Calculated properties

formula	space group	system	method	result	measured
WC-type tantalum carbide	P-6m2, No. 187	-	MACE-MPA-0 (machine-learned potential)	volume per atom 11.6 Å³ per atom	TaC (Fm-3m): volume 11.04 Å³/atom (diffraction)
HfNbCr4	F-43m, No. 216	-	DFT-r2SCAN	cell parameter a 6.980 Å; ρ 9.362 g cm⁻³; mean nearest-neighbor separation 2.607 Å; average bond length from Nb to its 16 closest atoms 2.926 Å	-
Ca2Pd2In	Immm, No. 71	-	SOGGA11	DOS within ~0.4 eV of E_F 0.530 states/eV per atom	-
Ag2AlGaS4	P3m1, No. 156	superlattice, 1/1 stacking	PET-OMat-S (machine-learned potential)	volume per atom 19.1 Å³ per atom	-